DFT results

crystal; symmetry; system; functional; result; experiment
Mn2SeTe; Cm; neutral Te vacancy, 32-atom cell; r2SCAN+rVV10; "calculated maximum gap around the Fermi energy 1.222 eV; calculated ε(lowest unoccupied) − ε(highest occupied) 1.222 eV"; Mn2SeTe (alloy, P63mc): band gap 2.7 eV (film, UV-visible optical transmission)
ordered W0.5Mo0.5S1.25Se0.75; Pm, No. 6; neutral selenium on the molybdenum site (Se_Mo) (next to 5 S and 1 Se), 24 atoms per supercell; GFN1-xTB (tight binding); "calculated maximum gap around the Fermi energy 0.624 eV; calculated ε(lowest unoccupied) − ε(highest occupied) 0.252 eV"; -
LiFeTiO4; C2; -; PBE0; "calculated maximum gap around the Fermi energy 3.923 eV; calculated ε(lowest unoccupied) − ε(highest occupied) 3.923 eV; largest on-site spin moment 4.133 Bohr magnetons"; -
ordered BiSbSe1.5Te1.5; R3m, No. 160; -; DFT (LDA); "calculated maximum gap around the Fermi energy 0.256 eV; calculated ε(lowest unoccupied) − ε(highest occupied) 0.256 eV"; -